Calculated properties

1. Li2Al2SiGe3O12 in P1, +0.8% uniaxial strain along [100]: PET-OMat-S (machine-learned potential) strain energy Es 0.368 meV/atom, uniaxial stress σ (positive in tension) 1.304 GPa
2. V2WMoS8 in #187, biaxially strained by -2% in the (0001) plane: PBE+D3(BJ) magnetization M 0.10 μ_B/atom
3. Cs2SnI6 in Fm-3m: HSEsol theoretical lowest direct band-gap energy E_dir 0.627 eV
4. TaNbCN in #25, ε_[010] = -1%, uniaxial: PET-OMat-S (machine-learned potential) strain energy Es 2.489 meV/atom, uniaxial stress σ (positive in tension) -7.120 GPa
5. Sn4S7Se in #160: MACE-MPA-0+D3(BJ) (machine-learned potential) C44 26.67 GPa
6. Sc2Y3AlN6 in #10, fixed Sc2In3AlN6 cell: GGA-PBE mean NN distance 2.228 Å, Y-site bond length averaged over the 6 nearest neighbours 2.334 Å
7. WRu in #187: GGA-PBEsol (remark: without LO-TO splitting) maximum zone-center phonon frequency (no LO-TO splitting) 168 cm-1
8. Tl3BiF6 in #225: SevenNet-0 (machine-learned potential) cell volume per atom 23.7 Å³ per atom
9. HfSnO4 in #65, +1% biaxial strain parallel to (001), zero out-of-plane strain: PET-OMat-S (machine-learned potential) strain energy Es 2.995 meV/atom, mean in-plane normal stress in the tension-positive convention 3.687 GPa
10. Sr3Zr3In2N2 in #115, biaxially strained by +2.4% in the (001) plane: PET-OMat-S (machine-learned potential) cell volume per atom 23.7 Å³ per atom
11. ZrTiSi2 in #31, biaxially strained by -1% in the (010) plane: GGA-PBE cell volume per atom 16.2 Å³ per atom
12. PbBi2SnO6 in R32: GGA-PBEsol theoretical VBM–CBM gap 0.78 eV
13. Si11C in Pm, -0.5% biaxial strain in the (001) plane: r²SCAN density of electronic states g(E) within roughly 0.4 eV on either side of the Fermi level 0.045 states/eV per atom, strain energy Es 0.740 meV/atom, mean in-plane normal stress in the tension-positive convention -1.260 GPa
14. bismuth-V: MACE-MPA-0 (machine-learned potential) cell volume per atom 31.4 Å³ per atom [measured: Bi (R-3m): volume 35.39 Å³/atom (diffraction)]
15. magnesium titanate perovskite in #62: GGA-PBE theoretical VBM–CBM gap 2.41 eV [measured: MgTiO3 (R-3): band gap 3.7 eV (298 K)]
16. manganese sulfide (MnS) in #194, pressure: 5 GPa: GGA-PBEsol lattice constant a 3.224 Å, c-axis lattice parameter 5.565 Å, D_calc 5.768 g cm⁻³, mean NN distance 2.324 Å, shortest S nearest-neighbour distance 2.324 Å, maximum first-shell S–neighbour separation r_max 2.324 Å [measured: MnS (α, Fm-3m) at ambient pressure: density 3.99 g/cm³ (pycnometry)]